Li2MgCdBiSb (Pmm2), sheared by +1.8% between the [001] and [100] axes by PET-MAD-S 1.6 (machine-learned potential) (remark: without LO-TO splitting) => top zone-centre optical mode 312 1/cm
SrLi2O2 (I41/amd) by SevenNet-l3i5 (machine-learned potential) (remark: without LO-TO splitting) => top zone-centre optical mode 758 1/cm
CdSnF6 (Fm-3m), on the lattice of CaSnF6 by DFT (r2SCAN) (remark: without LO-TO splitting) => top zone-centre optical mode 618 1/cm
Sc2PdAl3 (R-3m) by hybrid DFT (HSE06) (remark: without LO-TO splitting) => top zone-centre optical mode 435 1/cm
Zr2InAl (P4/mmm), (100) plane strained biaxially by -0.5% by DFT-LDA (remark: without LO-TO splitting) => top zone-centre optical mode 319 1/cm
Ba2YO3F (P4/nmm) by DFT (PBEsol) (remark: without LO-TO splitting) => top zone-centre optical mode 566 1/cm
NaKCd2As2 (P4mm) by PET-OMAD-S (machine-learned potential) (remark: without LO-TO splitting) => top zone-centre optical mode 173 1/cm
Hf2TiSe4Te2 (P3m1), sheared by +6.75% between the [11-20] and [0001] axes by r2SCAN+D3(BJ) (remark: without LO-TO splitting) => top zone-centre optical mode 286 1/cm
BaTiAs2O8 (P-3) by MACE-MPA-0+D3(BJ) (machine-learned potential) (remark: without LO-TO splitting) => top zone-centre optical mode 892 1/cm
Cs2AgRhF6 (Fm-3m), in the Cs2KRhF6 lattice by DFT (PBEsol) (remark: without LO-TO splitting) => top zone-centre optical mode 458 1/cm
elpasolite K2LiAlF6 by DFT (PBEsol) (remark: without LO-TO splitting) => top zone-centre optical mode 565 1/cm
zinc telluride (ZnTe) (P6422) by Stillinger-Weber (force field) (remark: doubtful: it relaxed to a cell whose proportions differ from the given one's by over 8%; without LO-TO splitting) => top zone-centre optical mode 237 1/cm; vs measured: ZnTe (zinc blende, F-43m): highest zone-centre phonon = 177 cm⁻¹ (single crystal, 300 K, off-resonance Raman)